Computed values

Within LDA, PbCl2 (P42/mnm) is found to have a computed band gap of 2.83 eV. Experiment gives PbCl2 (orthorhombic, Pnma) a band gap of 4.88 eV (298 K).
Within EAM (force field), orthorhombic AlCoMoTi (Pmmm, orthorhombic) (+3% biaxial strain parallel to (010), zero out-of-plane strain) (remark: doubtful: it relaxed to a cell whose proportions differ from the given one's by over 8%) is found to have a lowest optical phonon at the zone centre (negative if imaginary) of 65.89 cm⁻¹.
Within r2SCAN, tetragonal NbK$_3$O$_8$ (I-42m, tetragonal) (remark: doubtful: it includes the strain energy of another functional's geometry) is found to have a formation energy of -1.57 eV per atom.
rhombohedral TiRuBi$_2$O$_6$ (R-3, rhombohedral) was studied in MACE-MPA-0 (machine-learned potential) (remark: without LO-TO splitting), where its highest zone-center phonon frequency equals 551 cm⁻¹.
rhombohedral CuGaInO$_4$ (R3m, rhombohedral) was studied in CHGNet 0.3.0 (machine-learned potential), where its volume equals 12.0 Å³ per atom.
orthorhombic W$_2$TeO$_9$ (Cmmm, orthorhombic) (P = 5 GPa) was studied in HSE06@PBE, where its computed smallest direct gap equals 3.105 eV.
A two-dimensional (2D) nanosheet of Ga$_2$SbPSe$_6$ was studied in HSE06 (remark: doubtful), where its electron affinity equals 4.23 eV.
Within PET-OMat-S (machine-learned potential), tetragonal TiHf$_2$C$_3$ (I4/mmm, tetragonal) (remark: without LO-TO splitting) is found to have a highest zone-center phonon frequency of 700 cm⁻¹.
Within rVV10, 1T-ZrTe$_2$ is found to have a volume of 31.3 Å³ per atom.
tetragonal TaAs (I4$_1$md, tetragonal) was studied in PET-OMat-S (machine-learned potential), where its volume equals 17.6 Å³ per atom.
cubic NiFe$_3$O (Pm-3m, cubic) (keeping the Fe$_3$NiN lattice) was studied in PBEsol, where its largest spin moment on one atom equals 2.168 μB.
Within PBEsol, orthorhombic InSe (Pnnm, orthorhombic) (keeping the InS lattice) is found to have a mean distance to the nearest neighbour of 2.591 Å and a mean distance from the Se site to its 3 nearest neighbours of 2.654 Å.
monoclinic Al$_2$In$_3$P$_3$As$_2$ (Cm, monoclinic) ((001) plane strained biaxially by -0.75%) was studied in PBEsol, where its energy relative to the unstrained cell equals 1.011 meV/atom and its mean in-plane stress, positive in tension equals -0.876 GPa.
Within GW (G0W0@PBE), cubic FeCdBaH$_6$ (F-43m, cubic) is found to have a computed smallest direct gap of 1.869 eV.
monoclinic In$_3$ScBi$_2$N$_6$ (C2, monoclinic) was studied in LDA (remark: doubtful: it includes the strain energy of another functional's geometry), where its formation energy equals -0.12 eV per atom.
rock-salt InSb (Fm-3m, cubic) ((001) plane strained biaxially by +1.5%) was studied in rSCAN, where its volume equals 28.7 Å³ per atom. Experiment gives unstrained InSb (F-43m) a volume of 34.12 Å³/atom (diffraction).
rock-salt YSe (Fm-3m) was studied in PBEsol, where its density of states within about 0.2 eV of the Fermi level equals 0.482 states/eV per atom and its mean Fermi velocity equals 8.736 10⁵ m/s.
cubic AlYS$_3$ (Pm-3m, cubic) (P = 2.5 GPa) was studied in PBEsol (remark: doubtful), where its lowest optical phonon at the zone centre (negative if imaginary) equals -169.9 cm⁻¹.
Ti₂MoWCN (Imm2) ((001) plane strained biaxially by +1.5%) was studied in PBE, where its longest distance from C to its first shell of neighbours equals 2.171 Å and its strain normal to the (001) plane equals -1.595 %.
rhombohedral Cu$_3$Ru$_2$ (R-3m, rhombohedral) (-1.5% biaxial strain parallel to (0001), zero out-of-plane strain) was studied in PBE, where its density of states within about 0.2 eV of the Fermi level equals 0.754 states/eV per atom.
Within TPSS, trigonal Al$_2$Mo$_3$Ti$_3$C$_4$ (P-3m1, trigonal) (P = 12 GPa) (remark: doubtful: the average over energy may be far from the value at the Fermi level itself, and can even change the other way) is found to have a density of states within about 0.4 eV of the Fermi level of 0.429 states/eV per atom.
orthorhombic SnCdH$_3$F$_3$ (Pmmm, orthorhombic) was studied in PBEsol, where its density of states within about 0.2 eV of the Fermi level equals 0.117 states/eV per atom.
In2GaP3 (P3m1) was studied in r2SCAN, where its elastic Debye temperature equals 339.4 K.
orthorhombic ordered Hf$_{0.25}$Zr$_{0.75}$O$_2$ (Amm2, orthorhombic) was studied in PBEsol (remark: doubtful), where its hole mass (harmonic mean over directions) equals 1.543 m_e.
orthorhombic AgSbS$_2$ (Pmmm, orthorhombic) ((001) plane strained biaxially by +1.6%) was studied in PBEsol, where its volume equals 24.2 Å³ per atom. Experimentally, unstrained AgSbS2 (C2/c) has a volume of 23.17 Å³/atom (diffraction).
wurtzite InN (P63mc) was studied in PBE+D3(BJ), where its lattice constant a equals 3.558 Å, its lattice constant c equals 5.749 Å, its density equals 6.789 g/cm³, its mean distance to the nearest neighbour equals 2.169 Å and its shortest distance from In to another atom equals 2.169 Å. In experiments on InN (P63mc), a = 3.544, c = 5.718 Å (wurtzite) and the density is 6.88 g/cm³ (wurtzite, 300 K).
Sc2YInO6 (R3) (+1% biaxial strain in the (0001) plane) was studied in PET-OMAD-S (machine-learned potential), where its energy relative to the unstrained cell equals 2.327 meV/atom and its mean in-plane stress, positive in tension equals 3.057 GPa.
Within PBEsol, trigonal Cd$_5$ZnTe$_6$ (P31m, trigonal) ((0001) plane strained biaxially by +1%) is found to have an energy relative to the unstrained cell of 1.542 meV/atom and a mean in-plane stress, positive in tension of 0.742 GPa.
Within r2SCAN+rVV10, Pb4As2S5Te2 (R-3m) (on the lattice of Pb4Sb2S5Te2) is found to have a computed band gap of 0.47 eV.
Within MACE-MPA-0 (machine-learned potential), monoclinic TiZrHfN$_3$ (C2/m, monoclinic) is found to have a shear modulus (Hill average) of 131.4 GPa, a Young's modulus (Hill average) of 337.0 GPa, a highest zone-centre vibration of the computed cell of 535.2 cm⁻¹, an energy relative to the Imm2 order of 0.814 meV/atom, a Poisson's ratio (Hill average) of 0.282 and a longitudinal speed of sound in a polycrystal of 6.993 km/s.
monoclinic Cd$_6$Mg$_2$S$_3$Se$_5$ (Cm, monoclinic) ((001) plane strained biaxially by -2%) was studied in PBE, where its volume equals 27.1 Å³ per atom.
Within PBE, tetragonal Ni$_9$MnSi$_2$ (P4/mmm, tetragonal) is found to have a net magnetic moment of 0.41 μB per atom.